Simulation summary

## CaLiP in Pnma, orthorhombic
LAK results
volume per atom: 19.0 Å3/atom

## germylsodium (NaGeH$_3$) in R3m, rhombohedral
r²SCAN results
volume per atom: 15.0 Å3/atom

## WReB4 in P-6m2
r²SCAN results
volume per atom: 9.3 Å3/atom

## AlGe$_3$O$_8$Rb in P4$_2$/m, tetragonal
r²SCAN+rVV10 results
volume per atom: 10.5 Å3/atom

## CaYbZn2In2 in P-3m1
r²SCAN results
volume per atom: 23.4 Å3/atom

## Fr3AlCl6 in C2/c
r²SCAN+rVV10 results
volume per atom: 32.7 Å3/atom

## Au$_3$KS$_2$ in P6$_3$/mmc, hexagonal
HSEsol results
volume per atom: 32.7 Å3/atom

## Fe$_4$TiZr in F$\bar{4}$3m, cubic
r²SCAN results
volume per atom: 14.1 Å3/atom

## lead(II) iodide (PbI$_2$) in P4/mmm, tetragonal
PBE results
volume per atom: 46.5 Å3/atom
measured: PbI2 (R-3m): volume = 41.84 Å³/atom (diffraction)

## Ba$_2$HfO$_6$Sn in P$\bar{3}$m1, trigonal
HSE06 results
volume per atom: 14.8 Å3/atom

## BaPt2Sb2 in C2/m
r²SCAN results
volume per atom: 24.4 Å3/atom

## GeLiRu in I4/mmm, tetragonal
r²SCAN results
volume per atom: 15.8 Å3/atom

## Cs2VAsO5 in Pma2
r²SCAN results
volume per atom: 21.5 Å3/atom

## B$_4$Mo$_3$TiV$_2$ in Amm2, orthorhombic
r²SCAN results
volume per atom: 10.8 Å3/atom

## AlCaInP$_2$ in P6$_3$mc, hexagonal
r²SCAN results
volume per atom: 23.0 Å3/atom

## Br$_6$SnTl$_2$ in Fm$\bar{3}$m, cubic
HSEsol results
volume per atom: 31.2 Å3/atom